Calculated properties

Q: What does PBEsol give for Ti2TaNbCu2Al10 [#139]?
A: The density of states within about 0.4 eV of the Fermi level is 0.681 states/eV per atom, the shear modulus (Hill average) is 73.16 GPa, the Young's modulus (Hill average) is 182.8 GPa, the elastic constant C11 is 294.8 GPa, the elastic constant C12 is 26.61 GPa and the elastic constant C13 is 66.09 GPa.

Q: What does r²SCAN give for Pb6STe5 [#12] (remark: doubtful)?
A: The mean electron effective mass is 0.16 m_e.

Q: What does LDA give for HfTa2C [Cmmm] (+3% uniaxial strain along [100])?
A: The calculated band gap is 0.00 eV.

Q: What does r²SCAN give for InAl4AsSb4 [#82] (at 1 GPa)?
A: The elastic Debye temperature is 289.1 K.

Q: What does r²SCAN give for Mg4ZnHgAs4 [#156] (-3% uniaxial strain along [0001])?
A: The onset of strong absorption (10 per μm) is 1.732 eV, the reflectance at 589 nm is 41.02 %, the refractive index at 589 nm is 4.233, the extinction coefficient at 589 nm is 1.150, the refractive index at 193 nm is 1.146 and the extinction coefficient at 193 nm is 2.582.

Q: What does HSE06 give for PbGe2Cl6 [C2/m] (-3% uniaxial strain along [100], other dimensions held)?
A: The mean electron effective mass is 0.51 m_e.

Q: What does LDA give for CdHg3Zn4S8 [#156] (remark: doubtful: the gap is so narrow that the bands may be inverted)?
A: The mean electron effective mass is 0.06 m_e.

Task: estimate the r²SCAN+rVV10 result for PdAu5Zn4 [#65] (on the lattice of PdAu5Cu4).
Answer: density of states within about 0.2 eV of the Fermi level 0.271 states/eV per atom

Q: What does PBEsol give for HfVMo2N4 [#156] (+1% biaxial strain in the (0001) plane)?
A: The volume is 10.0 Å³/atom.

Task: estimate the SCAN+rVV10 result for AlN [#225] (-1% uniaxial strain along [110]).
Answer: volume 8.1 Å³/atom
When unstrained AlN (P63mc) is measured, the volume is 10.43 Å³/atom (diffraction).

Q: What does revTPSS give for Mn2N [#194]?
A: The formation energy is -0.30 eV/atom.

Task: estimate the HSE06 result for Zn4Si3GeO12 [P-1] (at 5 GPa).
Answer: volume 8.4 Å³/atom

Task: estimate the TPSSh result for CdZn2SeTe2 [#156] (+0.75% uniaxial strain along [11-20]).
Answer: calculated smallest direct gap 0.890 eV

Task: estimate the r²SCAN result for CaHF [#59].
Answer: mean electron effective mass 0.73 m_e

Q: What does PBEsol give for CaY2O4 [#227]?
A: The formation energy is -3.43 eV/atom.

Q: What does optB88-vdW give for Sc4TiCd5 [#123]?
A: The density of states within about 0.2 eV of the Fermi level is 1.075 states/eV per atom, the spin polarisation near the Fermi level is 2.22 % and the largest spin moment on one atom is 0.963 μB.

Task: estimate the PBEsol result for Fe13CoIr2 [#123].
Answer: density of states within about 0.4 eV of the Fermi level 0.881 states/eV per atom, spin polarisation near the Fermi level 8.58 %, shear modulus (Hill average) 96.91 GPa, Young's modulus (Hill average) 251.0 GPa, elastic constant C11 293.6 GPa and elastic constant C12 165.4 GPa

Q: What does HSE06 give for Ag2YGaGeO6 [#5]?
A: The volume is 14.2 Å³/atom.

Task: estimate the PBEsol+DMFT result for Pd5Ag2As [I4/mmm].
Answer: calculated band gap 0.00 eV

Task: estimate the PBEsol result for LaCrS3 [R-3].
Answer: net magnetic moment 0.00 μB/atom

Q: What does r²SCAN give for Sr2SnO4 [#138] (+3.6% biaxial strain in the (001) plane) (remark: doubtful)?
A: The energy relative to the unstrained cell is 19.68 meV/atom.

Task: estimate the PET-MAD-S 1.6 (machine-learned potential) result for SrCuAsF [P4/nmm].
Answer: shear modulus (Hill average) 27.93 GPa, Young's modulus (Hill average) 73.86 GPa, elastic constant C11 106.3 GPa, elastic constant C12 48.66 GPa, elastic constant C13 59.31 GPa and elastic constant C33 79.18 GPa

Q: What does r²SCAN give for NaAg3TiTe4 [#215]?
A: The hole mass (harmonic mean over directions) is 0.487 m_e.

Task: estimate the TPSS result for TaSbO5 [#26].
Answer: hole mass (harmonic mean over directions) 2.149 m_e

Task: estimate the PBEsol result for Pt5LiAg2 [#139].
Answer: volume 14.9 Å³/atom

Task: estimate the HSE06 result for BaGeS2O8 [#166].
Answer: formation energy -1.84 eV/atom

Task: estimate the PBEsol result for Sr2TaNO3 [#71] (at 4 GPa) (remark: doubtful).
Answer: mean electron effective mass 0.23 m_e

Task: estimate the SevenNet-l3i5 (machine-learned potential) result for La2Mn3ZnSi4 [#115].
Answer: formation energy -0.52 eV/atom

Task: estimate the optB86b-vdW result for ordered In0.625Ga0.375Bi [#12].
Answer: density of states within about 0.4 eV of the Fermi level 0.616 states/eV per atom

Task: estimate the HISS result for C12H24N2S2 [#2] (at 4.5 GPa).
Answer: mean electron effective mass 2.13 m_e

Task: estimate the PET-MAD-S 1.6 (machine-learned potential) result for CuIn2BiSe2 [#119].
Answer: formation energy -0.33 eV/atom

Task: estimate the PBEsol result for In6S2Te7 [#12].
Answer: volume 28.2 Å³/atom